First-principles data

At the EAM (force field) level, Fe2Co3Pt3 in R-3m shows an elastic stiffness c44 of 63.11 GPa.
At the LAK level, BaFe2S4 in #87 (remark: doubtful: the average over energy may be far from the value at the Fermi level itself, and can even change the other way) shows a D(E) averaged from about 0.2 eV below to about 0.2 eV above EF of 0.691 states/eV per atom.
At the r2SCAN level, Si8C5Ge3 in Cm (+2.4% uniaxial strain along [001]) shows a lattice parameter along the a axis of 22.85 Å, a b lattice parameter of 3.294 Å, a c lattice constant of 6.096 Å, a ρ_calc of 3.768 g/cm^3, an average nearest-neighbor distance of 1.992 Å and a shortest Ge nearest-neighbour distance of 2.260 Å.
At the HSE06@PBE level, Pb2AlNbO6 in P4/mmm (+1.5% biaxial strain in the (001) plane) shows a calculated minimum vertical band gap of 2.209 eV.
At the PET-OMat-S (machine-learned potential) level, Ti2RhAl in P4/mmm shows a formation energy per atom of -0.53 eV/atom.
At the PBEsol level, IrCu2 in #164 shows a D(E) averaged from about 0.2 eV below to about 0.2 eV above EF of 0.664 states/eV per atom and an average Fermi velocity of 4.475 10⁵ m/s.
According to PET-MAD-S 1.6 (machine-learned potential), aluminum tantalate in #8 (Cm chemical order, 50% hetero-pairs) has an energy difference ΔE with respect to the Cmc21 ordered configuration of -5.636 meV/atom.
At the LAK level, ordered Hf0.5Zr0.5O2 in #166 shows a calculated bandgap of 4.02 eV.
At the r2SCAN level, Ba2TiSnO6 in #123 (-2.25% (001) biaxial strain, out-of-plane dimension fixed) shows a calculated bandgap of 3.41 eV.
At the PBEsol level, thallium tellurite in #12 shows a ρ_calc of 7.726 g/cm^3, an average nearest-neighbor distance of 2.138 Å, a lattice parameter along the a axis of 11.64 Å, a b lattice parameter of 6.075 Å, a c lattice constant of 7.305 Å and a lattice parameter β (conventional cell) of 103.5 degrees.
According to PBEsol, Ge3Si3N8 in P-6 has a lattice parameter along the a axis of 7.837 Å, a c lattice constant of 2.996 Å, a ρ_calc of 4.317 g/cm^3, an average nearest-neighbor distance of 1.766 Å, a shortest Si nearest-neighbour distance of 1.737 Å and a longest Si bond length in the first coordination shell of 1.757 Å.
At the PBEsol level, Au5Ag2 in R-3m shows a D(E) averaged from about 0.2 eV below to about 0.2 eV above EF of 0.289 states/eV per atom.
At the PBE level, HfSiC2 in #156 shows a direction-averaged hole mass mh (harmonic mean) of 0.803 m_e.
At the PBE+D3 level, InAlO3 in R3c (+1.5% biaxial strain in the (0001) plane) shows a direction-averaged hole mass mh (harmonic mean) of 2.029 m_e.
According to r2SCAN, potassium triselenide in #36 (biaxially strained by -3% in the (010) plane) has a direction-averaged hole mass mh (harmonic mean) of 1.469 m_e, a total energy per atom referenced to zero strain of 6.344 meV/atom and a mean in-plane stress σ∥ (positive = tensile) of -1.118 GPa.
At the PBE+U level, GdMnGe2 in #71 shows a formation energy per atom of -0.47 eV/atom.
At the HSE03 level, ScYN2 in #156 (under 3 GPa) shows a calculated bandgap of 2.11 eV.
At the PBE level, TaVN2 in #123 (remark: not the ground state) shows a magnetic moment of 0.28 μ_B/atom.
According to PBE, wurtzite boron phosphide has a ρ_calc of 2.952 g/cm^3, an average nearest-neighbor distance of 1.964 Å, a lattice parameter along the a axis of 3.199 Å, a c lattice constant of 5.304 Å and a ⟨d⟩ from the B site to its 4 NNs of 1.969 Å. Experimentally, BP (cubic, F-43m) has a density of 2.97 g/cm³ (theoretical density).
According to r2SCAN, NaAgMnO2 in #66 has a largest single-site spin moment (m_max) of 4.230 Bohr magnetons.
According to PBE, YAlN2 in P3m1 has an elastic stiffness c13 of 106.9 GPa, an elastic stiffness c33 of 201.9 GPa, an elastic stiffness c44 of 30.29 GPa, a Poisson's ratio (Hill) of 0.357, an isotropic aggregate VP of 6.720 km/s and a polycrystalline shear wave velocity of 3.173 km/s.
According to MACE-MPA-0 (machine-learned potential), HfSi3C2Ge2 in #156 (under 12 GPa) has a V/N of 13.9 Å^3/atom.
At the SevenNet-0+D3(BJ) (machine-learned potential) level, Hf3S4Se2 in P-3m1 (+2% biaxial strain in the (0001) plane) shows a total energy per atom referenced to zero strain of 7.803 meV/atom and a mean in-plane stress σ∥ (positive = tensile) of 2.763 GPa.
According to LDA, WHfS3Se in P3m1 (remark: doubtful) has a D(E) averaged from about 0.2 eV below to about 0.2 eV above EF of 0.203 states/eV per atom.
At the LDA level, nickel shows a D(E) averaged from about 0.2 eV below to about 0.2 eV above EF of 1.630 states/eV per atom, an average Fermi velocity of 2.920 10⁵ m/s, a near-EF spin polarization of -78.02 %, a GH of 118.8 GPa, a VRH Young's modulus of 310.1 GPa and an elastic stiffness c11 of 360.8 GPa. In experiments on it, the shear modulus is 80 GPa, the Young's modulus is 207 GPa and the C11 is 248.1 GPa (single crystal, 300 K).
At the SCAN level, Pb3Cd3S2Se4 in #99 (remark: doubtful: it includes the strain energy of another functional's geometry) shows a formation energy per atom of -0.55 eV/atom.
According to WC, zinc blende ZnS in #216 has a V/N of 19.7 Å^3/atom. In experiments on it, the volume is 19.09 Å³/atom (diffraction).
At the r2SCAN level, Sr2HfTiO6 in #123 shows a lattice parameter along the a axis of 4.032 Å, a c lattice constant of 7.994 Å, a ρ_calc of 6.358 g/cm^3 and an average nearest-neighbor distance of 2.136 Å.
According to PBE, BiVTe4 in #10 (biaxially strained by -3.6% in the (001) plane) has a magnetic moment of 0.15 μ_B/atom.
According to PBE, SnPtS4 in #10 has a calculated minimum vertical band gap of 1.069 eV.
According to PBE, ScNi6Al6 in Immm has a lattice parameter along the a axis of 4.912 Å, a b lattice parameter of 8.213 Å and a c lattice constant of 8.540 Å.
According to PBE, V4C3N in #221 has a D(E) averaged from about 0.2 eV below to about 0.2 eV above EF of 0.596 states/eV per atom.